B1 PbTe by GGA-PBE => V/N 35.3 Å3/atom [experiment: volume 33.61 Å³/atom (298 K, diffraction)]
MoAg (Cmmm), +0.8% biaxial strain in the (001) plane by MACE-MPA-0 (machine-learned potential) => V/N 16.7 Å3/atom
BaPbTi2O6 (Pmm2), +1.5% biaxial strain in the (100) plane by MACE-MPA-0 (machine-learned potential) => V/N 14.3 Å3/atom
MgSn3O4 (P4mm), under 8 GPa by MACE-MPA-0+D3(BJ) (machine-learned potential) => V/N 14.8 Å3/atom
RbAgO (I4/mmm), -0.5% biaxial strain in the (100) plane by r²SCAN => V/N 24.3 Å3/atom [experiment: unstrained RbAgO (I4/mmm): volume 23.74 Å³/atom (diffraction)]
In2GaAl3Sb6 (Cm) by MACE-MPA-0 (machine-learned potential) => V/N 31.8 Å3/atom
anatase TiO2 (I41/amd), -2.25% uniaxial strain parallel to [001] by GGA-PBE => V/N 11.6 Å3/atom [experiment: unstrained TiO2 (I41/amd): volume 11.36 Å³/atom (diffraction)]
Al5GaN6 (P31m) by LDA => V/N 10.3 Å3/atom
PrTiO2S (P4/mmm) by GGA-PBE (remark: not the ground state) => V/N 15.2 Å3/atom
Ni5CuSe6 (R-3) by MACE-MPA-0 (machine-learned potential) => V/N 15.9 Å3/atom
Hf4Al2CN (P-3m1), (0001) biaxial strain, ε = +0.5% by GGA-PBEsol => V/N 15.9 Å3/atom
Pt3NiGeSi3 (Pm), +1% uniaxial strain along [001] by GGA-PBEsol => V/N 14.5 Å3/atom
Sc5InN6 (C2/m) by GGA-PBEsol => V/N 11.4 Å3/atom
Zn2CdHgTe4 (P-42m) by GGA-PBE => V/N 32.9 Å3/atom
CdMnO2 (R-3m), +0.75% biaxial strain in the (0001) plane by MACE-MPA-0 (machine-learned potential) (remark: not the ground state) => V/N 12.7 Å3/atom
KInHf2O6 (I-42m), at 4 GPa by PET-MAD-S 1.6 (machine-learned potential) => V/N 12.6 Å3/atom
CuSb2GaSe5 (P3m1) by optB88-vdW => V/N 24.2 Å3/atom
CsKGe2Br6 (Pm), -3% uniaxial strain along [100] by PET-OMAD-S (machine-learned potential) => V/N 34.2 Å3/atom
V2MoS6 (P42/mnm), under 5 GPa by GGA-PBEsol => V/N 16.5 Å3/atom
InAlAsBi (P3m1) by GGA-PBE => V/N 31.1 Å3/atom
In2Ga2SeTe3 (Fmm2), under 4.5 GPa by MACE-MPA-0 (machine-learned potential) => V/N 26.6 Å3/atom
ScGaO3 (C2/m), -3% uniaxial strain parallel to [100] by GGA-PBEsol => V/N 11.6 Å3/atom
CaSnO2 (R3m) by MACE-MPA-0 (machine-learned potential) => V/N 17.2 Å3/atom
ordered Si0.5Ge0.5 (P63mc) by r²SCAN => V/N 21.5 Å3/atom
NbSiC2 (P3m1) by GGA-PBEsol => V/N 12.1 Å3/atom
Sr2HfMnO6 (P4/mmm), Pmmm initial structure by GGA-PBEsol => V/N 12.5 Å3/atom
Ag2GaAl3 (Pmmm), at 3 GPa by revPBE => V/N 19.5 Å3/atom
rocksalt BAs by WC => V/N 12.1 Å3/atom [experiment: BAs (F-43m): volume 13.63 Å³/atom (diffraction)]
monoclinic Ga2O3, (100) biaxial strain, ε = -2% by GFN1-xTB (tight binding) => V/N 11.0 Å3/atom [experiment: unstrained Ga2O3 (C2/m): volume 10.44 Å³/atom (273 K, diffraction)]
LaOH (Fddd), under 6 GPa by PET-MAD-S 1.6 (machine-learned potential) => V/N 16.2 Å3/atom
YIn2Ga9N12 (P1), +3% biaxial strain in the (010) plane by MACE-MPA-0 (machine-learned potential) => V/N 13.3 Å3/atom
ThGeSe (I4/mmm) by AM05 => V/N 23.3 Å3/atom